Calculated properties

When the (010) surface of HfNbO4 [Pmmn] (3.6 Å film) is calculated with PBE, the WF is 3.4 eV.
We ran PBEsol on the (0001) surface of dhcp Co [P63/mmc] (6.0 Å film) and found that its WF is 5.1 eV. Experimentally, Co (hcp, P63/mmc) has a work function of 5.1 eV ((0001) face, 300 K, photoemission).
When the (11-20) surface of delafossite PdCoO2 [R-3m] (7.0 Å film) is calculated with PBE, the WF is 4.4 eV. In the lab, PdCoO2 (R-3m) shows a work function of 7.8 eV (single crystal, (0001) face, scanning tunnelling microscopy).
When the LiSbTe₂(101̄0) surface [#164] (3.7-Å-thick slab) is calculated with optB88-vdW, the WF is 5.4 eV.
When the ordered Ti₀.₅Zr₀.₅C(110) surface [#123] (20.5-Å-thick slab) is calculated with r2SCAN+D3(BJ)-ATM, the WF is 4.1 eV.
When a neutral missing sulfur atom in a sheet of HfSSe (biaxial strain ε_∥ = +2.4%, cell size 36 atoms) is calculated with PBEsol, the WF is 4.8 eV.
When the AgAu(010) surface [#59] (6.1-Å-thick slab) is calculated with PBE+D3(BJ), the WF is 4.7 eV.
When the AlCoRu(100) surface [#107] (7.1-Å-thick slab) is calculated with PBEsol, the WF is 4.4 eV.